crystal, symmetry, case, functional, remark, result, experiment
GaAs, F-43m, on the lattice of GaP, DFT-PBEsol, -, average electronic part of the relative permittivity 11.91; n_∞ (orientational average) 3.452; extraordinary minus ordinary refractive index 0.000, "unstrained GaAs (F-43m): electronic permittivity 10.89 (300 K), refractive index 3.6 (at 1-2 THz)"
MgZnO2, R3m, -, DFT (LDA), -, average electronic part of the relative permittivity 3.857, -
ZrMo2O8, P-3m1, -1.5% biaxial strain in the (0001) plane, PBE+D3(BJ), -, average electronic part of the relative permittivity 3.969; n_∞ (orientational average) 1.992; extraordinary minus ordinary refractive index -0.151, -
RbAuSe, Cmcm, -, DFT-PBEsol, -, average electronic part of the relative permittivity 4.872; n_∞ (orientational average) 2.207, -
YbO, Fm-3m, -, DFT-PBE, -, average electronic part of the relative permittivity 3.900; n_∞ (orientational average) 1.975; extraordinary minus ordinary refractive index 0.000, -
Ga3PAs2, I-4m2, -, DFT-PBE, doubtful, average electronic part of the relative permittivity 14.61; n_∞ (orientational average) 3.822, -
cubic strontium chloride, -, under +2.25% shear between [110] and [001], PBE+D3(BJ), -, average electronic part of the relative permittivity 2.877; n_∞ (orientational average) 1.696, "unstrained SrCl2 (Fm-3m): refractive index 1.65 (at 589 nm); unstrained SrCl2 (fluorite, Fm-3m): electronic permittivity 2.72 (low temperature)"
SnGe2SiO8, Pmmm, "under biaxial strain of +1.5% in the (001) plane, other dimensions fixed", DFT-PBE, doubtful, average electronic part of the relative permittivity 4.608; n_∞ (orientational average) 2.147, -
cubic cadmium sulfide, F-43m, +1.5% (111) biaxial strain, DFT-PBE, doubtful, average electronic part of the relative permittivity 6.301; n_∞ (orientational average) 2.510, "unstrained CdS (hawleyite, F-43m): refractive index 2.5 (at 589 nm); unstrained CdS (zincblende, F-43m): electronic permittivity 5.27"
Na2Cd3Te4, P-43m, P = 1.5 GPa, DFT-PBEsol, doubtful, average electronic part of the relative permittivity 7.396, -
alpha-quartz silica, -, -, DFT-PBE, -, average electronic part of the relative permittivity 2.464, electronic permittivity 2.4 (α-quartz)
MgO, Fm-3m, -, DFT-PBE, -, average electronic part of the relative permittivity 3.200, electronic permittivity 3.01
zinc-blende AlP, F-43m, -, DFT (LDA), -, average electronic part of the relative permittivity 8.369; n_∞ (orientational average) 2.893; extraordinary minus ordinary refractive index 0.000, "electronic permittivity 7.54, refractive index 3.1 (zincblende)"
InAlPAs, Pmm2, -1.5% biaxial strain in the (001) plane, DFT-PBEsol, doubtful, average electronic part of the relative permittivity 10.54; n_∞ (orientational average) 3.247, -
cubic gallium nitride, -, -, DFT-PBE, -, average electronic part of the relative permittivity 6.152; n_∞ (orientational average) 2.480; extraordinary minus ordinary refractive index 0.000, "electronic permittivity 5.35 (zinc blende, single crystal, 300 K), refractive index 2.3 (zincblende, at 1550 nm)"
rutile tin dioxide, P42/mnm, -, DFT-PBE, doubtful, average electronic part of the relative permittivity 4.821; n_∞ (orientational average) 2.196, "electronic permittivity 3.9 (rutile), refractive index 2 (at 589 nm)"
NaNbSe2, P63/mmc, -, DFT-PBEsol, doubtful, average electronic part of the relative permittivity 12.33, -
hexagonal diamond Si, P63/mmc, -, DFT-PBEsol, doubtful, average electronic part of the relative permittivity 13.43, "Si (diamond, Fd-3m): electronic permittivity 11.9 (298 K)"
MgZn2O3, P3m1, -, DFT-PBEsol, doubtful, average electronic part of the relative permittivity 4.349; n_∞ (orientational average) 2.085, -
B2 cesium bromide, -, -, PBE+D3(BJ), -, average electronic part of the relative permittivity 3.038; n_∞ (orientational average) 1.743; extraordinary minus ordinary refractive index 0.000, "electronic permittivity 2.8, refractive index 1.667 (at 5000 nm)"
Ga2Al3As5, I-4m2, +1.6% biaxial strain in the (001) plane, DFT-PBE, doubtful, average electronic part of the relative permittivity 11.82; n_∞ (orientational average) 3.438, -
Ga5P4As, R3m, -, DFT-PBE, doubtful, average electronic part of the relative permittivity 11.19, -
cesium tellurium bromide, Fm-3m, at the lattice parameters of Cs2TeI6, DFT-PBEsol, -, average electronic part of the relative permittivity 3.324; n_∞ (orientational average) 1.823; extraordinary minus ordinary refractive index 0.000, -
rocksalt silver chloride, Fm-3m, -, DFT (LDA), -, average electronic part of the relative permittivity 5.866; n_∞ (orientational average) 2.422; extraordinary minus ordinary refractive index 0.000, "electronic permittivity 4 (table mostly at 300 K), refractive index 2.071 (cubic, 293 K)"